Calculated properties

M11-L gives LiBaAs (No. 187) a theoretical smallest direct gap of 0.936 eV.

DFT-HSE06 predicts that Tl₂Au₂Se₃S (No. 38) (remark: doubtful) has a theoretical band gap of 0.46 eV.

PET-OMat-S (machine-learned potential) gives TaMn4Pt (F-43m) a shear modulus (Hill average) of 99.06 GPa, a Young's modulus (Hill average) of 257.9 GPa, an elastic constant C11 of 344.9 GPa, an elastic constant C12 of 152.7 GPa, an elastic constant C44 of 101.1 GPa and a Poisson's ratio (Hill average) of 0.302.

DFT-HSE06 gives YIr₄In (No. 216) a density of states within about 0.2 eV of the Fermi level of 0.725 states/eV per atom.

In the lab, unstrained YVO4 (I41/amd) shows a volume of 13.28 Å³/atom (diffraction). DFT-PBEsol gives zircon-type yttrium orthovanadate (-3% biaxial strain in the (001) plane) a volume of 12.6 Å³ per atom.

In experiments on AlP (F-43m), the smallest direct gap is 3.6 eV (298 K). DFT-HSE06 predicts that AlP (P42/mnm) has a theoretical smallest direct gap of 2.596 eV.

DFT-r2SCAN gives In₃Ga₂B₂As₇ (No. 160) (on the lattice of In3Ga2B2P7) (remark: without LO-TO splitting) a top optical phonon of 695 cm⁻¹.

DFT-PBEsol predicts that TiSiC₂ (No. 186) has a volume of 11.5 Å³ per atom.